First-principles data

triclinic Y₃Zn₄Al₇ (space group P1̄), neutral zinc vacancy defect (9-fold site), supercell size: 28 atoms / TASK / density of states within about 0.4 eV of the Fermi level: 0.333 states/eV per atom
orthorhombic RuFeSi (space group Cmcm) / AM05 (remark: doubtful: it includes the strain energy of another functional's geometry) / energy of formation: -0.44 eV/atom
rhombohedral RhPt₂Al₄ (space group R3̄m) / PET-OMat-S (machine-learned potential) (remark: without LO-TO splitting) / top optical phonon: 340 cm-1
(110) tetragonal Co₃Pt₅ surface (space group P4/mmm), 5.7 Å thick layer / MACE-MPA-0 (machine-learned potential) / surface energy: 2.07 J/m2
tetragonal YInAl₂N₄ (space group I4̄), neutral oxygen interstitial, supercell size: 40 atoms, reference: pure elements / r2SCAN+rVV10 (remark: doubtful: it includes the strain energy of another functional's geometry) / defect formation energy: -0.36 eV
(100) monoclinic Ti₃InN surface (space group C2/m), 4.4 Å thick layer / DFT-PBEsol / work function: 3.90 eV
triclinic ordered InAs₀.₅Sb₀.₅ (space group P1), germanium substituting for antimony (site 1 of 2), 1-in-8 replacement / TM (remark: doubtful: it includes the strain energy of another functional's geometry) / substitution energy: 0.79 eV
(001) tetragonal Cs₅AuBr₄ surface (space group I4/mmm), 18.0 Å thick layer / AM05 (remark: doubtful: it includes the strain energy of another functional's geometry) / surface energy: 0.09 J/m2
Na2TlPS4 (space group I-42m), (100) surface, 10.6 Å film / HISS+SOC / electron affinity: 3.11 eV
triclinic ordered NbWSe₂.₅Te₁.₅ (space group P1), phosphorus substituting for tellurium (site 3 of 3), 1-in-6 replacement / r2SCAN+D3(BJ) / density of states within about 0.4 eV of the Fermi level: 0.474 states/eV per atom
wurtzite indium phosphide / DFT-r2SCAN / theoretical widest gap near the Fermi level: 1.100 eV / theoretical gap between filled and empty levels: 1.100 eV; vs observed: InP (P63mc): band gap 1.42 eV (nanostructure, 300 K, photoluminescence)
(100) tetragonal TiNbSb surface (space group I4mm), 8.8 Å thick layer / DFT (LDA) / theoretical band gap: 0.00 eV
trigonal ordered Mg₀.₅Zn₀.₅O (space group P3m1) / DFT (LDA) / theoretical band gap: 1.62 eV; vs observed: Mg0.5Zn0.5O (alloy): band gap 4.5 eV (film, metastable solid solution)
(010) monoclinic Sc₅ZrN₆ surface (space group C2/m), 14.3 Å thick layer / DFT-HSE06 / theoretical band gap: 0.00 eV
NbGeTe4, sheet / DFT-HSE06 / density of states within about 0.4 eV of the Fermi level: 0.308 states/eV per atom
Cu2CdSiSe4 (space group Pmn21) / DFT-HSE06 / lattice constant a: 8.044 Å / lattice constant b: 6.866 Å / lattice constant c: 6.597 Å
cubic ordered BaZr₀.₅Ti₀.₅O₃ (space group Fm3̄m) / HISS / theoretical widest gap near the Fermi level: 4.686 eV / theoretical gap between filled and empty levels: 4.686 eV; vs observed: BaZr0.5Ti0.5O3 (alloy, Pm-3m): band gap 3.3 eV (diffuse reflectance)
(112̄0) rhombohedral Zr₂GaC surface (space group R3m), 6.6 Å thick layer / DFT-HSE06 (remark: doubtful: it includes the strain energy of another functional's geometry) / surface energy: 2.01 J/m2
(112̄0) rhombohedral Co₃PdNi surface (space group R3m), 8.9 Å thick layer / DFT-r2SCAN / net moment: 1.34 μB/atom
ScIn2S4 (space group Imma), neutral Sc vacancy, 28-atom cell / DFT-r2SCAN / mean outward shift of the defect site's first shell of neighbours: 0.029 Å / largest shift of a host atom: 0.214 Å
monoclinic Y₄SiSeS₂ (space group P2/m) / r2SCAN+SOC / density of states within about 0.4 eV of the Fermi level: 0.315 states/eV per atom
tetragonal Mg₂Pt₅AsP (space group P4mm) / DFT-PBEsol / volume: 15.9 Å³/atom
rhombohedral ordered In₀.₇₅Al₀.₂₅P (space group R3̄m), neutral aluminum self-interstitial, supercell size: 32 atoms / DFT-HSE06 / density of states within about 0.4 eV of the Fermi level: 0.215 states/eV per atom
monoclinic Sr₂MoO₅ (space group C2/m) / DFT-HSE06 / theoretical widest gap near the Fermi level: 3.813 eV / theoretical gap between filled and empty levels: 3.813 eV
trigonal ordered Hf₀.₅Ti₁.₅C (space group P3̄m1) / DFT-PBEsol / elastic constant C33: 250.5 GPa / elastic constant C44: 22.16 GPa / Poisson's ratio (Hill average): 0.313
orthorhombic BaSn₂O₃ (space group Imma) / DFT-r2SCAN / theoretical smallest direct gap: 1.081 eV
cubic ordered CuI₀.₂₅Cl₀.₇₅ (space group P4̄3m) / GFN1-xTB (tight binding) / volume: 22.9 Å³/atom
SrZrPI (space group R3m), (11-20) surface, 8.1 Å film / PET-MAD-S 1.6 (machine-learned potential) / surface energy: 0.65 J/m2
orthorhombic LaRuIrAsP (space group C222₁) / HISS / theoretical band gap: 0.00 eV
Ba5La3S8 (space group R-3m), Se substituting for S (next to 4 Ba and 2 La), 1 in 16 / DFT-HSE06 / substitution energy: 0.22 eV
triclinic ordered In₀.₁₂₅Ga₀.₈₇₅Te₀.₂₅Se₀.₇₅ (space group P1), neutral gallium vacancy defect (site 1 of 7), supercell size: 32 atoms / HISS (remark: doubtful) / net spin moment of the cell: 0.500 μB / largest spin moment on one atom: 0.073 μB
hexagonal W₂MoN₃ (space group P6̄m2), sulfur substituting for nitrogen (next to 6 W), 1-in-12 replacement / AM05 (remark: doubtful: it includes the strain energy of another functional's geometry) / substitution energy: 2.53 eV